Task: estimate the non-SCC DFTB (tight binding) result for BN (F-43m) (at 5 GPa).
Answer: calculated smallest valence-to-conduction band gap at the same k-point 9.104 eV
In the lab, BN (hexagonal (h-BN), P63/mmc) shows a smallest direct gap of 6.45 eV (film, doped, 300 K, photocurrent excitation spectroscopy).

Q: What does HSE06 give for LiZnPS4 (I-4) (pressurized to 1.5 GPa)?
A: The calculated smallest valence-to-conduction band gap at the same k-point is 4.167 eV.

Q: What does mBJ give for B3 ZnO?
A: The calculated smallest valence-to-conduction band gap at the same k-point is 2.502 eV.
Measurements on ZnO (F-43m) find a band gap of 3.27 eV (zinc blende).

Q: What does GGA-PBEsol give for 3C-SiC (F-43m)?
A: The calculated smallest valence-to-conduction band gap at the same k-point is 4.443 eV.
Experiment gives SiC (F-43m) a smallest direct gap of 6.0 eV (cubic, 300 K).

Task: estimate the HSE06@PBE result for cassiterite (SnO2).
Answer: calculated smallest valence-to-conduction band gap at the same k-point 2.724 eV
Experiment gives it a band gap of 3.6 eV (300 K, optical).

Task: estimate the GW (G₀W₀@PBE) result for zinc-blende BP (F-43m) (+2.25% [110]/[001] shear strain).
Answer: calculated smallest valence-to-conduction band gap at the same k-point 4.023 eV
Measurements on BP (F-43m) find a smallest direct gap of 4.25 eV (film, photo- and electroreflectance).

Task: estimate the GGA-PBE result for GaAl2NP2 (P3m1) (remark: doubtful: the gap is so narrow that the bands may be crossed or inverted).
Answer: calculated smallest valence-to-conduction band gap at the same k-point 0.070 eV

Task: estimate the HSE06@PBE result for ordered Mg0.5Zn0.5O (P-6m2).
Answer: calculated smallest valence-to-conduction band gap at the same k-point 3.845 eV
Experimentally, Mg0.5Zn0.5O (alloy, P63mc) has a band gap of 4.5 eV (film).

Q: What does HSE06@PBE give for β-Li3Sb (+1.6% [110] uniaxial strain)?
A: The calculated smallest valence-to-conduction band gap at the same k-point is 3.078 eV.
Experimentally, Li3Sb (Fm-3m) has a smallest direct gap of 3.1 eV (film, optical).

Q: What does HSEsol give for ordered AlP0.5As0.5 (P-4m2)?
A: The calculated smallest valence-to-conduction band gap at the same k-point is 2.064 eV.

Task: estimate the HSE06 result for K2PtC2 (P-3m1).
Answer: calculated smallest valence-to-conduction band gap at the same k-point 1.580 eV

Task: estimate the GGA-PBEsol result for SnOS (P213).
Answer: calculated smallest valence-to-conduction band gap at the same k-point 0.352 eV

Task: estimate the HSE06 result for InAl2N3 (P3m1).
Answer: calculated smallest valence-to-conduction band gap at the same k-point 2.334 eV

Q: What does GW (G₀W₀@PBE) give for KTaO3 (Pm-3m)?
A: The calculated smallest valence-to-conduction band gap at the same k-point is 3.925 eV.
Experimentally, it has a smallest direct gap of 4.35 eV (single crystal, spectroscopic ellipsometry).

Task: estimate the revPBE+D3(BJ) result for rock-salt MgSe (Fm-3m).
Answer: calculated smallest valence-to-conduction band gap at the same k-point 2.894 eV
Experiment gives MgSe (zinc blende, F-43m) a band gap of 4.05 eV (300 K).

Task: estimate the GW (G₀W₀@PBE) result for rock-salt CaS (Fm-3m) (under uniaxial strain of +2.4% in the [001] direction, other dimensions fixed).
Answer: calculated smallest valence-to-conduction band gap at the same k-point 4.987 eV
Experiment gives unstrained CaS (Fm-3m) a smallest direct gap of 5.34 eV.